Calculated properties

Crystal; Space group; Case; Functional; Remark; Calculated bandgap [eV]; measured
CsIrTe2; P63/mmc; -; rSCAN; -; 1.14; -
MgPb2Se4Zn; P-42m; at the lattice parameters of MgCd2ZnSe4; HSE06; -; 0.58; -
Ga6P5Sb; P3m1; at the lattice parameters of In6P5Sb; optB88-vdW; -; 0.00; -
BaGe2I6; R-3m; -; HISS; -; 2.67; -
Al2CuPd; Fm-3m; -; sX-LDA; -; 0.00; -
Ag3Pd; I4/mmm; at the lattice parameters of Ag3Cu; r²SCAN; -; 0.00; -
F6Ga2MoNa; Fm-3m; -; GW (G0W0 from HSE06); -; 3.60; -
Hf2N6NbZr3; P-6m2; -; HSE06; -; 0.00; -
AlN3PSb3; P3m1; -; PBE0; -; 0.71; -
As2Au6O6SSe; R3; -; HSE06; -; 1.98; -
Pt2S2SeTe; Pm; strained +2.25% in shear between [010] and [100]; optB88-vdW; -; 0.00; -
VRuCuAu; Pmmm; -; WC; -; 0.00; -
AlAuTa; I4mm; -; HSE12s; -; 0.00; -
OSe2; C2; -; HSE06+D3; -; 2.33; -
anhydrous magnesium sulfate; I-4; -1% strain applied along the [001] axis; r²SCAN; -; 6.42; -
Pt3Si2Zr; P6/mmm; at the lattice parameters of ZrCo3Si2; PBEsol; -; 0.00; -
BiO12Sb5W; P1; -; HSE06; -; 3.49; -
C4MoSiV2; P3m1; -; PBEsol; -; 0.00; -
Al4AsP2Sb; Pmm2; -; HSE06; -; 1.14; -
BF5LiNa; C2/c; -; evGW0@r²SCAN; -; 12.60; -
Ba3Ca; Fm-3m; at the lattice parameters of Ba3Sr; HSE06; -; 0.00; -
Br6In2Ra; R3; -; HSE06+D3(BJ); -; 3.48; -
AlLaZn; C2/m; -; HSE06; -; 0.00; -
F6Tl2Zr; P-3m1; +3% biaxial strain parallel to (0001); TASK; -; 7.27; -
rocksalt zirconium(IV) carbide; Fm-3m; -; vdW-DF-cx; -; 0.00; -
PbSi3; P3m1; -; TASK; -; 0.00; -
RhAg; P-3m1; on the lattice of RhPd; rSCAN; -; 0.00; -
CaMn2As2; P-3m1; +3% biaxial strain in the (0001) plane; HISS; "not the ground state; doubtful"; 0.68; -
GaAlSb2; R3m; -; r²SCAN; -; 0.63; -
Be2ZnCdSe4; Pm; -; r²SCAN; -; 2.32; -
Ag2B2SeTe3; C2; -; r²SCAN; -; 1.36; -
lanthanum orthoniobate; P4/nbm; -; HSE06; -; 5.31; LaNbO4 (monoclinic fergusonite, C2/c): band gap = 4.35 eV (powder, UV-vis diffuse reflectance)